tin monoxide (space group Pmn2_1) by hybrid DFT (HSE06) => theoretical band gap 2.19 eV; vs experiment: SnO (P4/nmm): band gap 0.7 eV
pyrochlore cadmium pyrotantalate, biaxially strained by +3% in the (001) plane, cell otherwise fixed by CHGNet 0.3.0 (machine-learned potential) => energy relative to the unstrained cell 26.66 meV/atom, mean in-plane stress, positive in tension 10.14 GPa
Al1 Bi1 In1 P1 (space group R3m), under biaxial strain of -1.5% in the (0001) plane by DFT-PBE (remark: doubtful) => density of states within about 0.2 eV of the Fermi level 0.028 states/eV per atom
paraelectric lithium niobate (space group R-3c), uniaxially strained by +1% along [1-100] by DFT-PBEsol (remark: doubtful) => mean electron mass 0.58 m_e
ordered In0.25Ga0.25Al0.5P (space group P1) by PET-OMat-S (machine-learned potential) => energy of formation -0.46 eV/atom
MnSe (space group Pmc21), -1% uniaxial strain along [100] by DFT (LDA) => longest distance from Se to its first shell of neighbours 2.415 Å, mean transverse strain 0.370 %
AlB4As5 (space group Fmm2) by PBE+D3(BJ) => volume 16.1 Å³/atom
ordered Ga0.25Al0.75N (space group R-3m), under biaxial strain of +0.75% in the (11-20) plane by DFT-PBE => lattice constant c 28.79 Å, density 4.838 g/cm³, mean distance to the nearest neighbour 2.057 Å, shortest distance from Al to its first shell of neighbours 2.043 Å, longest distance from Al to its first shell of neighbours 2.068 Å, strain normal to the (11-20) plane -0.222 %
L12 TaRh3 (space group Pm-3m) by MACE-MPA-0 (machine-learned potential) => volume 14.9 Å³/atom; vs experiment: volume 14.38 Å³/atom (diffraction)
Ag1 Au1 Zn2 (space group Fm-3m) by PBE+D3 => lowest optical phonon at the zone centre (negative if imaginary) 84.83 cm⁻¹
vacancy-ordered double perovskite cesium chloroplatinate, uniaxially strained by +0.5% along [111] by DFT-PBEsol (remark: without LO-TO splitting) => top optical phonon 334 cm-1; vs experiment: unstrained Cs2PtCl6 (Fm-3m): highest zone-centre phonon 335 cm⁻¹ (powder, Raman)
Ti4Mo2CN (space group P-3m1), at 2 GPa by DFT-PBE => density of states within about 0.2 eV of the Fermi level 0.898 states/eV per atom